Calculated properties

At the DFT (PBE) level, Pt<sub>4</sub>S<sub>3</sub>Se<sub>3</sub>Te<sub>2</sub> [Pm, #6] (uniaxial [010] strain of -1.6%) shows a density of states within about 0.4 eV of the Fermi energy of 0.229 states/eV per atom.

At the PET-OMAD-S (machine-learned potential) level, InBN2 [P3m1] (remark: doubtful: the cell is unstable against strain in DFT) shows a c<sub>11</sub> of 97.08 GPa, a c<sub>12</sub> of 249.0 GPa, a c<sub>13</sub> of 110.0 GPa, a c<sub>33</sub> of 546.9 GPa and a c<sub>44</sub> of 62.70 GPa.

At the DFT (PBE) level, HfO<sub>6</sub>Sr<sub>2</sub>Zr [P4/mbm, #127] ((001) in-plane biaxial strain of +1.2%) (remark: doubtful) shows a directionally averaged hole effective mass (harmonic mean) of 2.362 m₀.

At the GLLB-SC level, rhombohedral lithium metaniobate [R3c, #161] (uniaxial [0001] strain of -1.6%) shows a calculated min. direct gap of 6.080 eV. As measured, unstrained LiNbO3 (R3c) has a smallest direct gap of 3.8 eV (single crystal, optical absorption).

According to DFT (PBEsol), fluorite thorium oxide has a m<sub>e</sub>* of 1.45 m₀.

According to DFT (PBEsol), Co<sub>12</sub>NbTa<sub>2</sub>W [I4/mmm, #139] ((001)-plane biaxial strain: +1.6%, cell clamped out of plane) has a calculated bandgap of 0.00 eV.

At the MACE-MPA-0 (machine-learned potential) level, Co<sub>9</sub>NbTaTi [P4mm, #99] ((110) in-plane biaxial strain of +3%) shows a volume per atom of 12.5 Å^3/atom.

At the revPBE+D3 level, GaIn<sub>2</sub>Sb<sub>3</sub> [I-4m2, #119] (remark: without LO-TO splitting) shows an ω<sub>max</sub>(Γ) of 206 cm^-1.

According to DFT (PBEsol), CuGaS2 [Pmn21] has a density of states within about 0.4 eV of the Fermi energy of 0.326 states/eV per atom and a highest zone-center phonon frequency of the computed cell of 295.1 cm^-1.

According to DFT-LDA, Sb<sub>4</sub>Sn<sub>3</sub> [P6<sub>3</sub>/m, #176] has a bulk modulus of 19 GPa.

At the PET-OMAD-S (machine-learned potential) level, CdPbTe<sub>2</sub> [Cm, #8] (remark: doubtful: it includes the strain energy of another functional's geometry) shows a ΔE<sub>f</sub> of -0.20 eV per atom.

According to DFT (PBE), GeK<sub>2</sub>Li<sub>2</sub>Se<sub>4</sub> [Fddd, #70] has a lowest optical phonon frequency at Γ (imaginary shown as negative) of 20.28 cm^-1, an average electronic part of the relative permittivity of 5.325 and an orientationally averaged refractive index in the long-wavelength limit of 2.308.

According to DFT (PBE), AlGaN<sub>2</sub> [P3m1, #156] has a ΔE<sub>f</sub> of -0.91 eV per atom.

At the DFT (PBEsol) level, O<sub>6</sub>Pb<sub>2</sub>TaTi [I4/m, #87] shows a density of states within about 0.2 eV of the Fermi energy of 0.294 states/eV per atom.

At the DFT (r2SCAN) level, Pb2STe [P4/nmm] (at 3 GPa) shows a calculated min. direct gap of 0.410 eV.

According to DFT (PBEsol), GeNi<sub>8</sub>Si<sub>3</sub> [Imm2, #44] (at a pressure of 4 GPa) has a first-shell Ni bond distance (max.) of 2.605 Å and a relative volume change of -1.746 %.

At the DFT (PBEsol) level, Br<sub>6</sub>Cs<sub>2</sub>GeHg [P4/mmm, #123] ((001) in-plane biaxial strain of -2%) shows a strain perpendicular to the (001) plane of 1.524 %.

According to PBE+D3, MgO<sub>4</sub>SnZn<sub>2</sub> [P-42m, #111] (uniaxial [001] strain of +1.6%) has a calculated bandgap of 0.69 eV.

At the MACE-MPA-0 (machine-learned potential) level, CoMnP [P-62m, #189] (uniaxial [1-100] strain of -0.75%) shows a volume per atom of 11.2 Å^3/atom. In the lab, unstrained CoMnP (Pnma) shows a volume of 11.64 Å³/atom (diffraction).

At the PET-MAD-S 1.6+D3(BJ) (machine-learned potential) level, HfSSe [P-3m1, #164] ((0001) in-plane biaxial strain of -1.5%) shows an energy relative to the unstrained structure of 5.067 meV/atom and a mean in-plane stress σ<sub>∥</sub> (positive = tensile) of -2.344 GPa.

At the hybrid DFT (HSE06) level, 6H-carborundum (initially P63mc, polymorph 2) shows a calculated min. direct gap of 4.154 eV. Experiment gives SiC (3C, F-43m) a smallest direct gap of 5.8 eV (X5v-X1c critical point transition, assigned with band calculation, reflectivity).

At the DFT (PBEsol) level, magnesium metasilicate [R32, #155] shows a calculated bandgap of 5.02 eV. As measured, MgSiO3 (enstatite, Pbca) has a band gap of 8.8 eV (300 K, normal-incidence specular reflectance).

According to DFT (PBE), Ge<sub>2</sub>HfSn [R3m, #160] has a ΔE<sub>f</sub> of 0.27 eV per atom.

At the AM05 level, rocksalt vanadium(II) oxide [Fm-3m, #225] ((110) in-plane biaxial strain of -3%) shows a calculated bandgap of 0.00 eV.